* SnSb2Te4 (R-3m, rhombohedral): optB86b-vdW volume per atom 32.4 Å³/atom [expt.: volume 31.94 Å³/atom (diffraction)]
* NbPd (P4/mmm): DFT (r2SCAN) volume per atom 16.1 Å³/atom
* K2AgNbS4 (Fddd): r²SCAN+rVV10 volume per atom 26.9 Å³/atom [expt.: volume 27.62 Å³/atom (diffraction)]
* CsHfF5 (C2/m): DFT (r2SCAN) volume per atom 18.2 Å³/atom
* BaSrNb2O7 (Cmc2_1, orthorhombic): DFT (r2SCAN) volume per atom 14.4 Å³/atom
* Ca2LaSbO6 (Pc, monoclinic): DFT (r2SCAN) volume per atom 13.7 Å³/atom
* SmZn (Pm-3m, cubic): DFT (r2SCAN) volume per atom 23.7 Å³/atom [expt.: volume 23.76 Å³/atom (diffraction)]
* ZrPoO4 (C2/c): DFT (r2SCAN) volume per atom 12.9 Å³/atom
* YMgSn (I4/mmm, tetragonal): DFT (r2SCAN) volume per atom 25.6 Å³/atom
* NaAgPo6 (Pm-3m, cubic): r²SCAN+rVV10 volume per atom 33.1 Å³/atom
* PtCdSb (F-43m, cubic): DFT (r2SCAN) volume per atom 22.0 Å³/atom
* LaOI (R-3m): r²SCAN+D4 volume per atom 27.4 Å³/atom [expt.: LaOI (P4/nmm): volume 26.12 Å³/atom (diffraction)]
* YGaC3 (P6/mmm): DFT (r2SCAN) volume per atom 13.4 Å³/atom
* InGaS (P-3m1, trigonal): r²SCAN+rVV10 volume per atom 23.4 Å³/atom
* KCeNiAcO6 (F-43m, cubic): r²SCAN+rVV10 volume per atom 13.2 Å³/atom
* Mg6GaAl2 (P-62m): DFT (r2SCAN) volume per atom 20.1 Å³/atom
* NaLi2S (P-3m1, trigonal): DFT (r2SCAN) volume per atom 21.7 Å³/atom
* LuSc2Te3 (P6_3/mmc, hexagonal): DFT (r2SCAN) volume per atom 26.1 Å³/atom
* LaNiNH (P4_2/mmc, tetragonal): DFT (r2SCAN) volume per atom 12.6 Å³/atom
* Pt2SbTe (R3m): r²SCAN+rVV10 volume per atom 22.4 Å³/atom
* RaBaN2H2 (I4_1md, tetragonal): DFT (r2SCAN) volume per atom 18.3 Å³/atom
* Na2S (P6_3mc, hexagonal): r²SCAN+rVV10 volume per atom 21.1 Å³/atom [expt.: Na2S (Fm-3m): volume 23.39 Å³/atom (diffraction)]
* CaPtSi (P2_1/c, monoclinic): DFT (r2SCAN) volume per atom 19.9 Å³/atom
* Li4Mg3In4Cl14 (Cmmm, orthorhombic): r²SCAN+rVV10 volume per atom 22.4 Å³/atom